[r2SCAN] Cu₂ThAs₂ [P3̄m1, trigonal]: D_calc = 8.54 g cm⁻³, energy above the convex hull of competing phases = 18 meV per atom, cohesive energy = 4.64 eV per atom
[r²SCAN+rVV10] HfK₂I₆ [Fm3̄m, cubic]: magnetization M = 0.00 Bohr magnetons per atom
[r2SCAN] V₃Mg₂Cu₂KO₁₂ [C2/c, monoclinic]: mean atomic volume = 12.2 Å³/atom [measured: volume 12.31 Å³/atom (diffraction)]
[PBE] NiRb₂Cl₆ [Fm3̄m, cubic]: D_calc = 2.88 g cm⁻³, energy above the convex hull of competing phases = -42 meV per atom, cohesive energy = 2.86 eV per atom
[r²SCAN+U] CrLiF₄ [P3, trigonal]: D_calc = 3.57 g cm⁻³, energy above the convex hull of competing phases = 40 meV per atom
[r²SCAN+U] MnLi₂SiO₄ [P1, triclinic]: energy above the convex hull of competing phases = 22 meV per atom
[r2SCAN] NbLaF₈ [Cccm, orthorhombic]: E_form = -3.75 eV per atom
[HSE06] Au₂AgCs₃Sb₂ [C2/m, monoclinic]: theoretical band gap Eg = 1.72 eV
[the RPA on formation and cohesion (on PBEsol's orbitals)] Be₂Pt [Fddd, orthorhombic]: compound formation energy from RPA total energies = -0.67 eV per atom
[r²SCAN+U] MnSr₂TeO₆ [I4/m, tetragonal]: D_calc = 5.79 g cm⁻³, energy above the convex hull of competing phases = -36 meV per atom
[r2SCAN] Al₃CuGd [I4mm, tetragonal]: mean atomic volume = 18.3 Å³/atom
[r2SCAN] PbRh₂Ba [R3̄m, rhombohedral]: D_calc = 10.25 g cm⁻³, cohesive energy = 4.24 eV per atom, total DOS at the Fermi energy = 0.54 per eV per atom
[r2SCAN] GaMgSe₂Br [P3m1, trigonal]: electronic part of the relative permittivity at the r²SCAN level = 5.08
[r2SCAN] GdIrSnH2 [P63/mmc]: shear modulus = 43 GPa, tensile modulus = 115 GPa
[r2SCAN] CuNa₂SbS₄ [I4̄2m, tetragonal]: theoretical smallest direct gap = 0.97 eV
[r²SCAN+U] Fe₇O₉F₃ [P1, triclinic]: theoretical band gap Eg = 2.29 eV